{"formula": "orthorhombic In3Ag12Au", "sg": "Pmmm, no. 47", "xc": "WC", "remark": "doubtful: it includes the strain energy of another functional's geometry", "enthalpy of formation [eV atom⁻¹]": -0.05}
{"formula": "rhombohedral TaSi6C7", "sg": "R3m, no. 160", "xc": "PET-OMat-S (machine-learned potential)", "C44 [GPa]": 84.06}
{"formula": "rhombohedral Zn5S3Se2", "sg": "R3m, no. 160", "case": "at 1 GPa", "xc": "PBEsol+D3(BJ)", "directionally averaged hole effective mass (harmonic mean) [m_0]": 0.358}
{"formula": "rhombohedral Sc2BaB2O7", "sg": "R32, no. 155", "xc": "r2SCAN meta-GGA", "m_e* [m_0]": 0.64}
{"formula": "cubic CdSe", "sg": "F-43m, no. 216", "case": "on the lattice of CdS", "xc": "DFT (PBEsol)", "Poisson's ratio ν_H in the Hill approximation": 0.457, "experiment": "unstrained CdSe (P63mc): Poisson's ratio = 0.37"}
{"formula": "MnZn", "sg": "Pm-3m", "xc": "revPBE", "remark": "not the ground state", "volume per atom [A^3/atom]": 14.2, "experiment": "volume = 14.47 Å³/atom (diffraction)"}
{"formula": "tetragonal PbCa", "sg": "P4/mmm, no. 123", "xc": "PET-OMat-S (machine-learned potential)", "enthalpy of formation [eV atom⁻¹]": -0.53, "experiment": "formation enthalpy = -119.7 kJ/mol"}
{"formula": "tetragonal NiPdCo2Fe2", "sg": "P4/mmm, no. 123", "xc": "TPSS", "electronic DOS in a window of about ±0.2 eV centered on the Fermi energy [states/eV per atom]": 0.834, "spin polarization around the Fermi energy [%]": -66.68, "max. atomic spin moment m_s [μB]": 2.780}
{"formula": "Pb2CoHgO4", "sg": "P4/mmm", "xc": "HSEsol", "calculated energy gap [eV]": 0.00}
{"formula": "α-RuP4", "sg": "P21/c", "xc": "PET-MAD-S 1.6 (machine-learned potential)", "enthalpy of formation [eV atom⁻¹]": -0.51}
{"formula": "WMo7", "sg": "P2/m", "xc": "DFT-LDA", "lattice parameter a [Å]": 2.703, "b lattice parameter [Å]": 8.826, "cell parameter along the c axis [Å]": 5.175, "calculated density [g/cm³]": 11.69, "average nearest-neighbour interatomic distance [Å]": 2.699, "lattice parameter β (conventional cell) [deg]": 100.1}
{"formula": "PbSnO3", "sg": "P4mm", "xc": "DFT (PBEsol)", "calculated density [g/cm³]": 9.095, "average nearest-neighbour interatomic distance [Å]": 2.132, "lattice parameter a [Å]": 4.069, "average of the 5 shortest interatomic distances from the Sn site [Å]": 2.040, "experiment": "PbSnO3 (phase not stated): density = 8.1 g/cm³"}